Calculated properties

LAK predicts that GeSb₂Te₄ [R3m, rhombohedral] (remark: doubtful: the gap is so narrow that the bands may be crossed or inverted) has a calculated energy band gap of 0.07 eV.

PBE+D3 predicts that GeSiO4 [P21/c] (+2.25% uniaxial strain along [001]) has a harmonic mean of the directional hole effective masses of 1.388 m_e.

DFT-PBEsol predicts that Ba2LaPO6 [Fm-3m] has a lowest zone-centre optic mode frequency (negative when imaginary) of 116.1 cm-1.

optB86b-vdW predicts that Nb₂CSi [R3̄m, rhombohedral] (pressurized to 10 GPa) has an electronic density of states near the Fermi level (within about 0.2 eV) of 0.657 states/eV per atom and a Fermi velocity averaged over the Fermi surface of 4.698 10⁵ m/s.

PET-OMat-S (machine-learned potential) gives NbN [I4₁md, tetragonal] a bulk modulus B0 of 312 GPa. When NbN (hexagonal epsilon, P63/mmc) is measured, the bulk modulus is 373 GPa (ceramic, 300 K, ultrasonic measurements).

DFT-PBEsol predicts that PbSc₂B₂O₇ [R32, rhombohedral] has an atomic volume of 16.6 Å^3/atom.

DFT-PBE gives rhombohedral CsGeCl₃ (+0.75% equibiaxial strain in (0001)) a lowest zone-centre optic mode frequency (negative when imaginary) of 26.27 cm-1.

DFT-r2SCAN gives SrTiNi2Zn [Amm2] an electronic density of states near the Fermi level (within about 0.2 eV) of 0.764 states/eV per atom.

DFT-PBEsol predicts that IrCuAl₄ [P4/mmm, tetragonal] has a formation energy per atom of -0.34 eV atom⁻¹.

DFT (LDA) gives an atomically thin sheet of TaInPBr (at the lattice parameters of TaInPI) (remark: doubtful) a VBM depth below vacuum of 3.92 eV.

DFT-PBE gives Cd₄S₃Se [Pmm2, orthorhombic] (+1.6% equibiaxial strain in (001)) an atomic volume of 27.1 Å^3/atom.

DFT-r2SCAN predicts that YSc2N3 [P2/m] has a calculated energy band gap of 0.40 eV.

DFT-PBEsol predicts that Ni₃Fe [Pmmn, orthorhombic] has an atomic volume of 10.6 Å^3/atom. Experimentally, Ni3Fe (Pm-3m) has a volume of 11.14 Å³/atom (diffraction).

PBE+D3(BJ) gives SbAlSe₂Te [R3m, rhombohedral] (at the lattice parameters of SbGaSe₂Te) a calculated Eg^dir of 0.510 eV.

DFT-PBE gives In₄GaAs₂P₃ [I4̄m2, tetragonal] (remark: doubtful: the gap is so narrow that the bands may be crossed or inverted) a calculated energy band gap of 0.08 eV.

DFT (LDA) predicts that InTlSe2 [I4/mcm] has an electronic density of states near the Fermi level (within about 0.2 eV) of 0.289 states/eV per atom.